Computed values

PBE gives CoAsS [Pmn2_1, no. 31] a bulk modulus K of 135 GPa.
r2SCAN predicts that strontium copper oxide (SrCu3O4) [Pm-3n, no. 223] has a density of 6.24 g/cm3, a formation energy ΔEcp relative to the most competing phases of 63 meV atom⁻¹ and a cohesive energy of 4.39 eV atom⁻¹.
PBE predicts that diopside (MgCaSi2O6) (nonmagnetic calculation) has an atomic volume of 11.4 Å³/atom. Measurements on MgCaSi2O6 (C2/c) find a volume of 10.97 Å³/atom (diffraction).
r2SCAN gives sodium manganese titanium fluoride (NaMnTiF6) [P312, no. 149] an atomic volume of 13.4 Å³/atom.
r2SCAN predicts that zirconium molybdenum beryllium silicide (Zr4MoBeSi2) [I4/mcm, no. 140] has a formation enthalpy of -0.56 eV atom⁻¹.
r2SCAN predicts that potassium niobium tungsten oxide (KNbWO6) [P3, no. 143] has an atomic volume of 15.7 Å³/atom.
HSE06 predicts that Al3O6B [P-1, no. 2] has a calculated band gap of 7.00 eV.
HSE06 with spin-orbit coupling gives CsAu2As [Imma] a HSE06 direct–fundamental gap difference including SOC of 0.15 eV and a SOC-induced band gap narrowing (HSE06) of -0.01 eV.
r2SCAN gives potassium thallium gadolinium oxide (K2TlGdO4) [R-3m, no. 166] a max. atomic moment of 6.86 Bohr magnetons, a magnetisation μ0M of 0.00 T and an energy of the lowest non-ferromagnetic order relative to the ferromagnetic state of -4 meV per magnetic atom.
PBE predicts that intermetallic CsRb2Ag3Bi2 [R-3m, no. 166] has an atomic volume of 37.5 Å³/atom.
rVV10 predicts that beryllium telluride (BeTe2) [P-42_1m, no. 113] has a density of 5.06 g/cm3.
r2SCAN+U predicts that zinc manganese molybdenum oxide (ZnMn2MoO6) [R3, no. 146] has a formation enthalpy of -1.94 eV atom⁻¹.